DFT results

With PBEsol+D3, we obtain for CdHg$_{2}$ZnTe$_{4}$ (space group No. 25) a lowest ω$_{opt}$(Γ) (< 0 if imaginary) of 13.24 cm^-1.

Calculations on InAl$_{3}$As$_{3}$N (space group No. 6) with PBEsol yield a lowest ω$_{opt}$(Γ) (< 0 if imaginary) of 33.62 cm^-1.

With PBEsol, we obtain for K$_{2}$PbSTe (space group No. 11) a lowest ω$_{opt}$(Γ) (< 0 if imaginary) of 35.32 cm^-1, a ⟨ε$_{∞}$⟩ of 5.655 and a static refractive index n(0) averaged over directions of 2.378.

Calculations on TaNO (space group No. 12) with HSE06 yield a lowest ω$_{opt}$(Γ) (< 0 if imaginary) of 72.66 cm^-1.

Calculations on tetragonal copper mercury iodide (+3% [001] uniaxial strain, lateral dimensions fixed) with GFN1-xTB (tight binding) yield a lowest ω$_{opt}$(Γ) (< 0 if imaginary) of 53.74 cm^-1.

With SevenNet-0 (machine-learned potential), we obtain for NiCd (space group No. 62) a lowest ω$_{opt}$(Γ) (< 0 if imaginary) of 49.38 cm^-1.

Calculations on Mg$_{3}$ZnSTe$_{3}$ (space group No. 160) with r²SCAN yield a lowest ω$_{opt}$(Γ) (< 0 if imaginary) of 61.62 cm^-1.

With r²SCAN, we obtain for WTaSi$_{2}$C$_{4}$ (space group No. 156) a lowest ω$_{opt}$(Γ) (< 0 if imaginary) of 65.16 cm^-1.

With vdW-DF-C09, we obtain for TiSn (space group P63/mmc) (on the lattice of TiGe) a lowest ω$_{opt}$(Γ) (< 0 if imaginary) of 161.9 cm^-1.

With LDA, we obtain for L12 TaRh$_{3}$ (uniaxial strain ∥ [001]: +2.4%) a lowest ω$_{opt}$(Γ) (< 0 if imaginary) of 120.5 cm^-1.

With PBEsol, we obtain for anatase (titania) (uniaxial strain ∥ [001]: +1.6%) a lowest ω$_{opt}$(Γ) (< 0 if imaginary) of 140.1 cm^-1, a Tr(κ$_{L}$)/3 at 300 K of 9.133 W/m-K, a lattice thermal conductivity parallel to c (300 K) of 6.272 W/m-K and a mean phonon thermal conductivity κ$_{ph}$ at 300 K, excluding phonon-isotope scattering of 9.161 W/m-K. Experimentally, TiO2 (I41/amd) has a thermal conductivity of 4.3 W/(m K) (film, 345 nm, along c, 295 K, time-domain thermoreflectance). Experimentally, TiO2 (anatase, I41/amd) has a thermal conductivity of 5.7 W/(m K) (300 nm polycrystalline sputtered film, through-thickness, electrical conductivity below 3 S/m, pulsed light heating thermoreflectance).

With PBEsol, we obtain for BaCdSn (space group P63/mmc) a lowest ω$_{opt}$(Γ) (< 0 if imaginary) of -26.18 cm^-1.

With PBEsol, we obtain for Li$_{2}$ScO$_{6}$I (space group No. 148) (pressure: 8 GPa) a lowest ω$_{opt}$(Γ) (< 0 if imaginary) of 132.8 cm^-1, a ⟨ε$_{∞}$⟩ of 4.101, a static refractive index n(0) averaged over directions of 2.025 and a birefringence (n$_{e}$ − n$_{o}$) of 0.039.

Calculations on Zn$_{2}$BC$_{2}$ (space group No. 139) with r²SCAN yield a lowest ω$_{opt}$(Γ) (< 0 if imaginary) of 127.8 cm^-1.

With PBEsol, we obtain for CaCu$_{2}$O$_{4}$ (space group No. 53) a lowest ω$_{opt}$(Γ) (< 0 if imaginary) of 99.05 cm^-1.

With PET-MAD-S 1.6 (machine-learned potential), we obtain for NbMo$_{2}$RuN$_{4}$ (space group No. 156) a lowest ω$_{opt}$(Γ) (< 0 if imaginary) of 114.7 cm^-1.

Calculations on GaAl$_{3}$P$_{3}$Sb (space group No. 8) (uniaxial strain ∥ [010]: -1%) with r²SCAN yield a lowest ω$_{opt}$(Γ) (< 0 if imaginary) of 65.75 cm^-1.

Calculations on Pt$_{2}$Pd$_{3}$ (space group No. 139) with SevenNet-l3i5 (machine-learned potential) yield a lowest ω$_{opt}$(Γ) (< 0 if imaginary) of 63.47 cm^-1.

With PBEsol, we obtain for CdBe$_{7}$S$_{5}$Se$_{3}$ (space group No. 156) a lowest ω$_{opt}$(Γ) (< 0 if imaginary) of 38.07 cm^-1, a ⟨ε$_{∞}$⟩ of 5.867, a static refractive index n(0) averaged over directions of 2.422 and a birefringence (n$_{e}$ − n$_{o}$) of 0.059.

With MACE-MPA-0 (machine-learned potential), we obtain for TaRhNiMn (space group No. 119) (remark: not the ground state) a lowest ω$_{opt}$(Γ) (< 0 if imaginary) of 131.8 cm^-1.

With HSE06, we obtain for FeB-type titanium monosilicide (space group No. 62) (ε$_{biax}$ = +0.8% in the (100) plane) a lowest ω$_{opt}$(Γ) (< 0 if imaginary) of 175.4 cm^-1.

With HSE06, we obtain for Ca$_{2}$Fe$_{2}$OS$_{2}$F$_{2}$ (space group No. 139) a lowest ω$_{opt}$(Γ) (< 0 if imaginary) of 57.84 cm^-1.

Calculations on CdPbF$_{6}$ (space group No. 148) (ε$_{biax}$ = +1.5% in the (0001) plane) with PBEsol yield a lowest ω$_{opt}$(Γ) (< 0 if imaginary) of 87.91 cm^-1.

Calculations on V5WC3 (space group P3m1) with PBEsol yield a lowest ω$_{opt}$(Γ) (< 0 if imaginary) of 72.61 cm^-1, a phonon-limited basal-plane resistivity at 300 K of 25.93 μΩ cm, a c-axis electron-phonon resistivity at 300 K of 19.30 μΩ cm, an electron-phonon coupling constant λ of 0.250 and an electronic mean free path ℓ at 300 K of 7.724 nm.